Calculated properties

compound & space group & system & lab value & theory & remark & result \\
\hline
Mg$_{2}$Cd$_{3}$HgTe$_{6}$ & P$\bar{4}$m2, tetragonal & - & - & DFT-HSE06 & - & computed largest eigenvalue gap in the neighborhood of the Fermi level 1.571 eV; computed HOMO-LUMO gap 1.571 eV \\
Sc$_{2}$O$_{2}$ClBr & Pmm2, orthorhombic & 2D sheet, 1 monolayer & - & DFT (LDA) & doubtful: it includes the strain energy of another functional's geometry & formation energy per atom -3.19 eV atom⁻¹ \\
InP & - & thin film exposing the (110) face, approx. thickness 10 Å, Sb instead of the outermost P & - & DFT (LDA) & - & E$_{vac}$ − E$_{CBM}$ 4.20 eV \\
CrIr$_{5}$(010) slab & Cmmm, orthorhombic & film 22.7 angstroms in thickness & - & DFT-r2SCAN & - & net spin moment 0.20 μB/atom \\
ZrAsS(100) slab & Immm, orthorhombic & film 8.9 angstroms in thickness & - & r²SCAN+SOC & doubtful: it includes the strain energy of another functional's geometry & γ$_{surf}$ 1.22 J/m^2 \\
Li$_{2}$Cu$_{2}$TeO$_{6}$ & C2/m, monoclinic & Cu$_\text{Li}^{×}$ defect, 33-atom supercell & - & DFT-HSE06 & - & computed HOMO-LUMO gap 1.255 eV; net magnetic moment of the simulation cell (spin only) 0.000 μ_B; maximum site-projected spin moment 0.737 μ_B \\
ScAgTe2O8 & Cmmm & (010) surface, 10.7 Å film & - & HSE03 & - & computed bandgap energy 0.89 eV \\
Ag$_{2}$Ti$_{2}$HfS$_{6}$ & P$\bar{3}$1m, trigonal & - & - & MACE-MPA-0 (machine-learned potential) & - & bulk elastic modulus 70 GPa \\
In$_{3}$AlN$_{3}$As & Pm, monoclinic & v$_\text{In}^{×}$ defect (site 3 of 3), 32-atom supercell & - & r²SCAN+rVV10 & - & average DOS within approximately ±0.4 eV of the Fermi level 0.208 states/eV per atom \\
SrMg2AuGa & I4mm & - & - & TM & doubtful: it includes the strain energy of another functional's geometry & formation energy per atom -0.40 eV atom⁻¹ \\
NiCu$_{5}$(010) slab & Amm2, orthorhombic & film 7.5 angstroms in thickness & - & EAM (force field) & - & γ$_{surf}$ 2.30 J/m^2 \\
LaIrSn3 & I4mm & (100) surface, 4.8 Å film & - & DFT-r2SCAN & - & average DOS within approximately ±0.2 eV of the Fermi level 0.794 states/eV per atom \\
Y$_{6}$SiTe$_{3}$Se$_{2}$ & C2/m, monoclinic & - & - & DFT-HSE06 & - & V/N 26.6 A^3/atom \\
In2SeS & P1 & - & - & SevenNet-0+D3(BJ) (machine-learned potential) & doubtful: it relaxed to a cell whose proportions differ from the given one's by over 8% & V/N 24.7 A^3/atom \\
MgIrAgIn & F$\bar{4}$3m, cubic & - & - & DFT-PBEsol & - & average DOS within approximately ±0.4 eV of the Fermi level 0.386 states/eV per atom \\
Fe$_{4}$PdNi$_{7}$ & Cmmm, orthorhombic & - & - & EAM (force field) & - & bulk elastic modulus 146 GPa \\
BaMgBiH & P4/nmm, tetragonal & - & - & DFT (LDA) & - & m$_{h}$* (harmonic average over directions) 0.225 m_e \\
WSi$_{2}$C$_{3}$(100) slab & Imm2, orthorhombic & film 4.6 angstroms in thickness & - & DFT-PBEsol & - & γ$_{surf}$ 2.03 J/m^2 \\
In3AlN4 & Pmm2 & neutral Al vacancy, 32-atom cell & - & DD-RSH-CAM & - & computed largest eigenvalue gap in the neighborhood of the Fermi level 0.524 eV; computed HOMO-LUMO gap 0.524 eV; net magnetic moment of the simulation cell (spin only) 3 μ_B; maximum site-projected spin moment 0.630 μ_B \\
Hf$_{2}$ZrS$_{3}$Se$_{3}$ & P31m, trigonal & - & - & rVV10 & - & computed bandgap energy 0.65 eV \\
Rb$_{2}$LiGaF$_{6}$ & R$\bar{3}$m, rhombohedral & - & a = 5.863, c = 28.563 Å (diffraction) & DFT-r2SCAN & - & lattice parameter a 5.838 Å; length of lattice vector c 28.39 Å \\
GdCoSi$_{3}$(100) slab & I4mm, tetragonal & film 8.1 angstroms in thickness & - & DFT-r2SCAN & - & net spin moment 1.48 μB/atom \\
HfSiC$_{2}$ & P$\bar{4}$m2, tetragonal & B$_\text{C}$ defect, 1 of 16 replaced & - & DFT-HSE06 & - & computed largest eigenvalue gap in the neighborhood of the Fermi level 0.442 eV; computed HOMO-LUMO gap 0.442 eV; net magnetic moment of the simulation cell (spin only) 1 μ_B; maximum site-projected spin moment 0.310 μ_B \\
cubic La$_{2}$O$_{3}$ & Ia$\bar{3}$, cubic & - & La2O3 (A-type hexagonal, P-3m1): formation enthalpy -1790 kJ/mol (298 K) & DFT-r2SCAN & - & formation energy per atom -3.76 eV atom⁻¹ \\
Na$_{2}$CrO$_{4}$(100) slab & I$\bar{4}$2m, tetragonal & film 8.3 angstroms in thickness & - & WC & - & IP 6.56 eV \\
CoFe$_{2}$Se$_{4}$(010) slab & C2/m, monoclinic & film 8.7 angstroms in thickness & - & DFT-PBEsol & - & γ$_{surf}$ 0.67 J/m^2 \\
NH$_{4}$At(110) slab & P$\bar{4}$3m, cubic & film 15.4 angstroms in thickness & - & DFT-PBEsol & - & IP 4.89 eV \\
CdSnSiO5 & C2/c & - & - & DFT-r2SCAN & - & lattice parameter a 6.763 Å; lattice constant b 8.711 Å; length of lattice vector c 7.271 Å \\
SnGe$_{11}$ & Pm, monoclinic & v$_\text{Ge}^{×}$ defect (site 9 of 11), 24-atom supercell & - & DFT-HSE06 & - & average DOS within approximately ±0.4 eV of the Fermi level 0.132 states/eV per atom \\
Fe$_{2}$Ga$_{3}$(0001) slab & P$\bar{3}$m1, trigonal & film 14.6 angstroms in thickness & - & DFT-r2SCAN & - & net spin moment 1.00 μB/atom \\
CuAl$_{6}$ & I4/mmm, tetragonal & - & - & SevenNet-l3i5 (machine-learned potential) & - & formation energy per atom -0.05 eV atom⁻¹ \\
Au6Ag5Ge & C2/m & (010) surface, 4.3 Å film & - & HSE12s & - & workfunction 4.44 eV \\